DFT results

We ran vdW-DF3-opt1 on chalcopyrite AlGaP2 and found that its mean atomic volume is 20.4 A^3/atom.

We ran TM on Y2ScN3 (Immm, no. 71) and found that its mean atomic volume is 13.6 A^3/atom.

When AlIn2BAs4 (Amm2, no. 38) (at 2 GPa) is calculated with PET-OMAD-S (machine-learned potential), the mean atomic volume is 22.2 A^3/atom.

When NiPt2Ti (P4/mmm, no. 123) is calculated with PBEsol+DMFT, the calculated band gap is 0.00 eV.

When In3Ru (P4_2/mnm, no. 136) (applied [001]–[110] shear of +3.6%) is calculated with vdW-DF-cx, the calculated lowest direct bandgap is 0.570 eV.

We ran DFT-PBEsol on Cd3BeS4 (I-42m, no. 121) (remark: without LO-TO splitting) and found that its highest phonon wavenumber at q = 0 (without LO–TO splitting) is 505 cm-1.

We ran DFT-r2SCAN on Sn3AuBa (I4mm, no. 107) and found that its theoretical density is 8.017 g/cm^3, its mean distance to the closest neighbouring atom is 2.962 angstrom, its lattice constant a is 5.060 angstrom, its c-axis lattice parameter is 11.17 angstrom and its mean bond length between the Au site and its 5 nearest neighbours is 2.785 angstrom. In experiments on it, a = 4.997, c = 11.111 Å (293 K, diffraction).

We ran WC on Cd3ZnMg2Se3Te3 (Cm, no. 8) and found that its direction-averaged hole mass m_h (harmonic mean) is 0.206 mₑ.

When Al3Ga2O8 (C2/m, no. 12) (ε_biax = +2% in the (010) plane) is calculated with SevenNet-0 (machine-learned potential), the elastic strain energy is 7.453 meV/atom and the mean in-plane stress (negative in compression) is 5.755 GPa.

When BaCuO4 (P-1) is calculated with DFT-HSE06, the calculated band gap is 2.31 eV.

We ran DFT-PBEsol on MnGaAl (P42/mmc) and found that its elastic constant C13 is 55.76 GPa, its elastic constant C33 is 313.5 GPa, its elastic constant C44 is 81.31 GPa, its largest atomic spin magnetic moment is 1.446 μB, its polycrystalline Poisson's ratio ν (Hill average) is 0.226 and its longitudinal sound speed in the polycrystalline material is 6.287 km s⁻¹.

When SrTiBr6 (R-3m) is calculated with WC, the mean atomic volume is 45.4 A^3/atom.

When SnZrHfC (P-3m1, no. 164) is calculated with DFT (LDA), the mean atomic volume is 16.9 A^3/atom.

When TiZrGe2Te2 (P4mm, no. 99) is calculated with DFT (LDA), the mean atomic volume is 19.6 A^3/atom.

When AlGaZn3O6 (R3m, no. 160) is calculated with r2SCAN+D4, the formation energy per atom is -2.07 eV atom⁻¹.

When CaCs2I4 (I4/mmm, no. 139) (ε_biax = +0.8% in the (001) plane) is calculated with DFT-r2SCAN, the lowest optical-branch frequency at the BZ center (negative for an imaginary mode) is 18.40 cm-1, the one-third of the trace of the high-frequency dielectric tensor is 2.912, the directionally averaged long-wavelength refractive index is 1.706 and the birefringence Δn (n_e − n_o) is -0.008.

When omega-Nb (P6/mmm, no. 191) is calculated with DFT-r2SCAN, the mean atomic volume is 18.4 A^3/atom. When Nb (Im-3m) is measured, the volume is 18.07 Å³/atom (diffraction).

When La2NiZnSi2 (Pmm2) is calculated with PET-OMat-S (machine-learned potential), the bulk elastic modulus is 80 GPa.

When MgScPtRh (F-43m) is calculated with DFT (LDA) (remark: doubtful: the average over energy may be far from the value at the Fermi level itself, and can even change the other way), the electronic DOS in a window of about ±0.2 eV centered on the Fermi energy is 0.448 states/eV per atom.

When In3NPAs (P3m1, no. 156) is calculated with DFT-HSE06, the electronic DOS in a window of about ±0.2 eV centered on the Fermi energy is 0.078 states/eV per atom.

When Sc4SiSe3 (I4/mmm, no. 139) (-2% axial strain in the [100] direction) is calculated with DFT-r2SCAN, the mean atomic volume is 20.1 A^3/atom.

When Ni2In-type Co2Ge is calculated with DFT (LDA), the electronic DOS in a window of about ±0.2 eV centered on the Fermi energy is 1.071 states/eV per atom.

We ran GAM on CuPdMgGe (F-43m, no. 216) and found that its electronic DOS in a window of about ±0.2 eV centered on the Fermi energy is 0.275 states/eV per atom, its ⟨v_F⟩ is 9.243 10⁵ m/s, its shear modulus (VRH average) is 41.42 GPa, its aggregate Young's modulus Y (VRH) is 107.1 GPa, its elastic constant C11 is 107.4 GPa and its elastic constant C12 is 75.90 GPa.

We ran vdW-DF3-opt1 on CdZnPbBeS4 (I-4, no. 82) and found that its direction-averaged hole mass m_h (harmonic mean) is 0.513 mₑ.